Simulation summary

PBE+D3 gives Ba5(BO3)3F (space group Pnma) a ΔE_f of -2.98 eV atom⁻¹.

r²SCANh predicts that SmPd2Al3 (space group P6/mmm) has a ΔE_f of -0.96 eV atom⁻¹.

BEEF-vdW gives cementite-type Pd₃Si a ΔE_f of -0.57 eV atom⁻¹. In experiments on Pd3Si (Pnma), the formation enthalpy is -252.3 kJ/mol.

OFR2 predicts that C2 Lu1 Ni1 (space group Amm2, orthorhombic) has a ΔE_f of -0.43 eV atom⁻¹.

r²SCAN0 gives cubic perovskite RbCoF₃ a ΔE_f of -3.00 eV atom⁻¹.

PBE+D3 predicts that orthorhombic Ag₂SO₄ (space group Fddd, orthorhombic) has a ΔE_f of -0.85 eV atom⁻¹. Measurements on it find a formation enthalpy of -716 kJ/mol (298.15 K, evaluated thermochemical table).

rev-vdW-DF2 predicts that Bi1 O9 Sm1 W2 (space group Pnma, orthorhombic) has a ΔE_f of -2.45 eV atom⁻¹.

revPBE gives C15 LaRu₂ (space group Fd3̄m, cubic) a ΔE_f of -0.09 eV atom⁻¹.